Computed values

Formula, Symmetry, System, Method, Remark, Result, experiment
magnesium dioxide, No. 205, -, M05-2X, -, computed widest gap near the Fermi level 10.06 eV; computed gap between filled and empty levels 10.06 eV, "MgO2 (Pa-3): optical gap = 4.41 eV (nanostructure, UV-Vis absorption)"
zinc telluride, No. 164, "neutral point defect Te_Zn, 36-atom supercell", r2SCAN+D3(BJ), -, largest shift of a host atom 0.422 Å, -
intermetallic Y3PdAl5, No. 157, "neutral point defect Y_Al (9-fold site), pure-element reservoirs, 27-atom supercell", r2SCAN, -, defect formation energy 3.22 eV, -
intermetallic TiW, No. 59, "neutral point defect v_W (next to 8 Ti and 6 W), 32-atom supercell", HSE06, -, density of states within about 0.4 eV of the Fermi level 0.925 states/eV per atom, -
Ru3CuAl2, P-3m1, "(11-20) surface, 8.4 Å film", HSE06, -, computed band gap 0.00 eV, -
Nb8SeS3, No. 107, -, HSE06+D3(BJ), -, density of states within about 0.4 eV of the Fermi level 0.401 states/eV per atom; energy of mixing from Nb2Se and Nb2S in the P4/nmm structure 6.400 meV/atom, -
intermetallic Mg4Au5Al, No. 123, "neutral point defect B_i, 40-atom supercell", r2SCAN, -, density of states within about 0.4 eV of the Fermi level 0.252 states/eV per atom, -
hafnium titanium vanadium nitride (Hf2Ti2VN5), No. 166, "neutral point defect Va_Ti, 40-atom supercell", HSE06, -, density of states within about 0.4 eV of the Fermi level 0.282 states/eV per atom, -
delafossite PdCoO2, -, -, HSE06, -, computed band gap 0.00 eV, "band gap = 0 eV (a metal, no gap)"
(100)-oriented CsH2I surface, No. 59, 10.8 Å thin film, r2SCAN+rVV10, -, share of 589 nm light that the free film absorbs 0.000 %; share of 193 nm light that the free film absorbs 11.82 %, -
mercury zinc sulfide (HgZn2S3), No. 156, "(11-20) slab, 7.8 Å thin film", LDA, -, surface energy 0.57 J/m2, -
NaLi2CrO4, I-42m, "(100) surface, 7.5 Å film", PBEsol, -, net moment 0.12 μB/atom, -
(111)-oriented L12-ordered CoPt3 surface, -, 6.6 Å thin film, r2SCAN, doubtful, density of states within about 0.2 eV of the Fermi level 0.949 states/eV per atom; spin polarisation near the Fermi level -30.94 %, -
intermetallic HoAu2, No. 139, -, WC, -, largest spin moment on one atom 3.637 μB, "ordered moment = 6.4 μB (for Ho, neutron powder diffraction)"
(010)-oriented intermetallic Ir5Pt surface, No. 65, 11.6 Å thin film, r2SCAN+SOC, doubtful, density of states within about 0.2 eV of the Fermi level 1.134 states/eV per atom, -
SrNi2Ga2, P4/nmm, "(100) surface, 4.2 Å film", r2SCAN, -, surface energy 0.94 J/m2, -
(10-10)-oriented intermetallic V2W surface, No. 194, 4.2 Å thin film, r2SCAN, -, density of states within about 0.2 eV of the Fermi level 1.611 states/eV per atom, -
magnesium mercury zinc telluride (Mg2HgZnTe4), No. 115, "point defect In_Zn, substitution level 1/4", r2SCAN, doubtful, substitution energy 0.74 eV, -
intermetallic TiCoNiZn, No. 216, -, HSE06, -, density of states within about 0.2 eV of the Fermi level 0.644 states/eV per atom; mean Fermi velocity 3.791 10⁵ m/s, -
(100)-oriented intermetallic Sc5Co surface, No. 12, 10.1 Å thin film, HSE06, -, computed band gap 0.00 eV, -
Ti2Ni3Cu3, R32, "(10-10) surface, 3.9 Å film", HSE06, -, work function 3.92 eV, -
intermetallic HfPd9Sn2, No. 123, -, r2SCAN+SOC, -, density of states within about 0.4 eV of the Fermi level 0.231 states/eV per atom, -
layered hexagonal MgMoN2, -, "point defect Te_Mg, substitution level 1/8", SG4, -, substitution energy 8.62 eV, -
Ba2Sr3Pd, Immm, -, r2SCAN+rVV10, -, energy of formation -0.21 eV/atom, -
rubidium scandium oxide (RbScO2), No. 122, "(110) slab, 8.4 Å thin film", HISS, -, electron affinity 1.15 eV, -
(10-10)-oriented intermetallic MnAl5 surface, No. 189, 4.0 Å thin film, LDA, doubtful: it includes the strain energy of another functional's geometry, surface energy 1.56 J/m2, -
cobalt manganese oxide (Co2Mn3O8), No. 12, "neutral point defect Mn_Co, 26-atom supercell", r2SCAN, -, net spin moment of the cell 4 μB; largest spin moment on one atom 3.962 μB, -
(010)-oriented intermetallic Co5NiGa6 surface, No. 65, 12.0 Å thin film, HSE06, -, density of states within about 0.2 eV of the Fermi level 0.166 states/eV per atom; spin polarisation near the Fermi level 47.70 %; largest spin moment on one atom 1.762 μB, -
Nb4Ru5Zn, P4/mmm, "(101) surface, 12.3 Å film", HSE06, -, computed band gap 0.00 eV, -
Pd, R-3m, "(0001) surface, 4.5 Å film", HSEsol, -, work function 5.32 eV, Pd (Fm-3m): work function = 5.1 eV
Mg3Cd3S4Te2, P3m1, "As substituting for Te (next to 3 Cd and 1 Mg), 1 in 8", PBEsol+D3(BJ), doubtful: it includes the strain energy of another functional's geometry, substitution energy 0.83 eV, -
cadmium mercury zinc selenide (CdHg2Zn2Se5), No. 44, "(100) slab, 8.3 Å thin film", HSE06, -, ionization energy 5.90 eV, -